DFT results

Compound	Space group	Theory	Result	measured
cubic Rb3Bi	-	GGA-PBEsol	shear modulus (Hill average) 5.44 GPa; Young's modulus (Hill average) 14.05 GPa; elastic constant C11 13.46 GPa; elastic constant C12 10.05 GPa; elastic constant C44 11.22 GPa; Poisson's ratio (Hill average) 0.291	-
rhodium metal	-	GFN1-xTB (tight binding)	shear modulus (Hill average) 85.86 GPa; Young's modulus (Hill average) 224.4 GPa; elastic constant C11 298.1 GPa; elastic constant C12 141.3 GPa; elastic constant C44 91.19 GPa; Poisson's ratio (Hill average) 0.307	shear modulus = 150 GPa (fcc, 293 K), Young's modulus = 386 GPa (293 K, 99% purity), C11 = 413 GPa (fcc, 300 K), C12 = 194 GPa (fcc, 300 K), C44 = 184 GPa (single crystal), Poisson's ratio = 0.26 (fcc)
Li2NiZrO4	C2/m	MACE-MPA-0 (machine-learned potential)	shear modulus (Hill average) 51.20 GPa; Young's modulus (Hill average) 129.5 GPa; Poisson's ratio (Hill average) 0.264; longitudinal speed of sound in a polycrystal 5.896 km/s; transverse speed of sound in a polycrystal 3.338 km/s; elastic Debye temperature 508.1 K	-
hexagonal gallium(III) phosphide	-	PET-MAD-S 1.6 (machine-learned potential)	shear modulus (Hill average) 50.42 GPa; Young's modulus (Hill average) 124.9 GPa; energy relative to the Pa-3 structure -178.4 meV/atom; Poisson's ratio (Hill average) 0.239; Vickers hardness (empirical estimate) 7.613 GPa; longitudinal speed of sound in a polycrystal 5.963 km/s	GaP (F-43m): shear modulus = 56.5 GPa, Young's modulus = 139 GPa (polycrystal, 298 K), Poisson's ratio = 0.244 (isotropic average of measured elastic constants), longitudinal speed of sound = 6.32 km/s (298 K); GaP (zincblende, F-43m): hardness = 940 kgf/mm²
magnesia	No. 136	PET-OMat-S (machine-learned potential)	shear modulus (Hill average) 40.11 GPa; Young's modulus (Hill average) 106.8 GPa; elastic constant C11 122.7 GPa; elastic constant C12 89.68 GPa; elastic constant C13 87.56 GPa; elastic constant C33 201.2 GPa	MgO (Fm-3m): Young's modulus = 310 GPa (ceramic, 298 K); MgO (periclase, Fm-3m): shear modulus = 131 GPa (298 K, isotropic aggregate (VRH))
Cu2GaInO4	No. 164	GGA-PBEsol	shear modulus (Hill average) 43.62 GPa; Young's modulus (Hill average) 119.0 GPa; elastic constant C11 188.2 GPa; elastic constant C12 86.24 GPa; elastic constant C13 110.8 GPa	-
Sc2InBN4	No. 10	GGA-PBEsol	shear modulus (Hill average) 59.80 GPa; Young's modulus (Hill average) 151.9 GPa; Poisson's ratio (Hill average) 0.270; longitudinal speed of sound in a polycrystal 6.527 km/s; transverse speed of sound in a polycrystal 3.664 km/s	-
KC	No. 142	PET-OMAD-S (machine-learned potential)	shear modulus (Hill average) 7.99 GPa; Young's modulus (Hill average) 21.12 GPa; elastic constant C11 30.84 GPa; elastic constant C12 16.16 GPa; elastic constant C13 11.80 GPa; elastic constant C33 35.84 GPa	-